Compound & Space group & System & Method & Remark & Result & measured \\
\hline
AgMo3 & P2/m & Mo_{Ag}^0 center, 24-atom supercell & DFT (LDA) & - & near-Fermi-level density of states (DOS, window half-width ≈ 0.4 eV) 0.728 states/eV per atom & - \\
GaInN2 (11-20) & P3m1 & 5.0 Å thick & DFT-PBEsol & - & surface energy 1.5 J/m^2 & - \\
tr6-CaSi2 & - & - & DFT-PBEsol & - & unit-cell parameter a 3.852 Å; lattice parameter c 29.86 Å & a = 3.88, c = 30.4 Å (C12) \\
R8 Si & R-3 & Ga substituting for Si (site 1 of 2), 1 in 32 & PET-OMat-S (machine-learned potential) & - & substitution energy E_sub 0.5 eV & - \\
GaAlSr6N6 & P-6 & Si_{N} center (next to 1 Ga), sublattice concentration 1/12 & AM05 & - & net μ_spin per cell 1 μ_B; maximum site-projected spin moment 0.180 μ_B & - \\
CuI & P3m1 & - & DFT (LDA) & - & calculated Eg (direct) 1.587 eV & CuI (F-43m): band gap 3.12 eV \\
PbSnCs2I6 & Pmn2_1 & - & DFT-PBE & - & formation energy -1.1 eV atom⁻¹ & - \\
Ta3CN2 & Amm2 & (010) surface, 4.6 Å film & DFT-PBE & - & near-Fermi-level density of states (DOS, window half-width ≈ 0.2 eV) 1.056 states/eV per atom & - \\
Ru2WNb2Ta & P4mm & Hf_{Ta} center, sublattice concentration 1/4 & DFT-r2SCAN & - & near-Fermi-level density of states (DOS, window half-width ≈ 0.4 eV) 0.775 states/eV per atom & - \\
Mg8Zn4O11Cl & P3m1 & - & optB88-vdW & doubtful & maximum site-projected spin moment 0.015 μ_B & - \\
Y2TaNbO8 & P2 & neutral O vacancy (site 3 of 4), 24-atom cell & DFT-PBE & - & largest displacement magnitude among host-lattice atoms 0.208 Å & - \\
B20 NiSi (001) & P2_13 & 4.5 Å thick & DFT-r2SCAN & - & vacuum work function 4.8 eV & NiSi (Pnma): work function 4.82 eV \\